## CHf2N (R-3m, rhombohedral), neutral C on the N site, supercell of 28 atoms
PBEsol results
DOS within ~0.4 eV of EF: 0.215 states/eV per atom

## hexagonal lanthanum(III) oxide(0001) slab (P-3m1, trigonal), thickness t = 6.0 Å
PBEsol results
E_surf: 0.77 J m⁻²

## SnTa3 (Pm-3n, cubic)
PBE results
maximum phonon frequency at Γ (simulation cell): 188.1 cm-1

## rutile titanium(IV) oxide (P42/mnm, tetragonal)
LAK results
calculated Eg: 2.39 eV
experiment: band gap 3.0 eV (rutile)

## SSeZr (P3m1, trigonal), 2D form, layer count 3
PET-MAD-S 1.6+D3(BJ) (machine-learned potential) results
energy of cleavage: 0.35 J m⁻²

## bcc wolfram
r2SCAN results
DOS within ~0.4 eV of EF: 0.408 states/eV per atom
Voigt–Reuss–Hill shear modulus: 158.2 GPa
Hill Young's modulus EH: 408.0 GPa
second-order elastic constant C11: 553.6 GPa
second-order elastic constant C12: 207.9 GPa
second-order elastic constant C44: 149.1 GPa
experiment: shear modulus 160 GPa (298 K, annealed), Young's modulus 410 GPa (wire), C11 501 GPa (cubic, single crystal, 293 K), C12 198 GPa (bcc), C44 160.72 GPa (bcc, single crystal, 300 K)

## MgPb2SSe2 (P-3m1, trigonal), neutral missing S atom, supercell of 24 atoms
r2SCAN results
mean outward NN displacement Δr around the defect: -0.080 angstrom
maximum host-atom displacement: 0.080 angstrom

## HfO8Si2Zr (Pm, monoclinic)
PBEsol results
CBM effective mass: 1.87 mₑ

## CuPt-type AlInP2
PBE results
calculated Eg: 1.41 eV
experiment: In0.5Al0.5P (zincblende random alloy, F-43m): smallest direct gap 2.6 eV (film, low-temperature optical absorption)

## SiSn (F-43m, cubic)
PET-OMAD-S (machine-learned potential) results
formation energy from the elements: 0.14 eV atom⁻¹

## wurtzite carborundum(11-20) slab, 6.2 Å thick hydrogen-passivated film
PBE results
EA: 1.85 eV

## beta-lithium metagallate(100) slab, thickness t = 8.1 Å
HSE06 results
calculated Eg: 3.59 eV
experiment: bulk LiGaO2 (Pna21): band gap 5.2 eV

## CoNiSi4 (P4/mmm)
PBE+rVV10L results
DOS within ~0.4 eV of EF: 0.191 states/eV per atom

## dizirconium silicide(101) slab (I4/mcm, tetragonal), thickness t = 8.2 Å
LDA results
remark: doubtful: it includes the strain energy of another functional's geometry
E_surf: 2.38 J m⁻²

## C2CrMo3N2(11-20) slab (P-6m2, hexagonal), thickness t = 5.6 Å
PBEsol results
remark: doubtful
average nearest-neighbour interatomic distance: 2.003 angstrom
slab thickness between the outermost nuclei: 4.153 angstrom
shortest interatomic contact: 1.871 angstrom

## MoGeSi (Cmcm), (001) surface, 11.6 Å film
PBE results
E_surf: 1.87 J m⁻²

## Be2Cd2HgTe5(11-20) slab (R3m, rhombohedral), thickness t = 6.4 Å
LDA results
E_surf: 0.31 J m⁻²

## portlandite CaH2O2, 2D form, layer count 3
r2SCAN+D3(BJ) results
calculated direct gap Eg,dir: 4.476 eV

## CuScSi, (10-10)-oriented slab, thickness: approx. 11 Å, indexing: ordered cell, substitution: Mg for outermost Sc
PBE results
vacuum work function: 3.63 eV

## AlN2Sc (P3m1, trigonal), O dopant on a N site (next to 1 Al and 3 Sc), 1-in-18 replacement
MACE-MPA-0 (machine-learned potential) results
substitution energy: -3.04 eV

## AgBiO2 (C2/m), (010) surface, 7.1 Å film
HSE06 results
calculated Eg: 2.82 eV

## Cd3S5Zn2 (Cm, monoclinic)
B3LYP results
calculated largest gap near EF: 2.611 eV
calculated E_gap (HOMO-LUMO): 2.611 eV

## Ge2PBr (Pmn21), sheet, 2 layers
LDA results
E_vac − E_VBM: 5.48 eV

## Hf5NbC6 (P-3m1), Sn substituting for Nb, 1 in 4
r2SCAN results
DOS within ~0.4 eV of EF: 0.165 states/eV per atom

## AsIn2P (R3m, rhombohedral), neutral missing As atom, +3% biaxial strain in the (0001) plane (cubic {111}), 28-atom supercell
PBE results
mean outward NN displacement Δr around the defect: -0.143 angstrom
maximum host-atom displacement: 0.343 angstrom

## gold, (111)-oriented slab, thickness ≈ 7 Å
PBEsol results
DOS within ~0.2 eV of EF: 0.317 states/eV per atom

## Ga3Zr(100) slab (I4/mmm, tetragonal), thickness t = 9.7 Å
r2SCAN+rVV10 results
vacuum work function: 4.34 eV

## TiMo4 (I4/m), (110) surface, 15.0 Å film
PBE results
calculated Eg: 0.00 eV

## Ga4Sb3P (P-43m)
optB88-vdW results
average volume per atom: 28.0 Å^3/atom

## β-NOTa(001) slab (P21/c, monoclinic), thickness t = 7.7 Å
PBE results
average nearest-neighbour interatomic distance: 1.958 angstrom
slab thickness between the outermost nuclei: 7.331 angstrom
shortest interatomic contact: 1.917 angstrom

## silver hydrogen difluoride (R-3m, rhombohedral)
LAK results
calculated Eg: 1.73 eV

## L12-ordered NiPt3, Ru dopant on a Ni site, 1-in-8 replacement
PBEsol results
remark: doubtful
substitution energy: 0.37 eV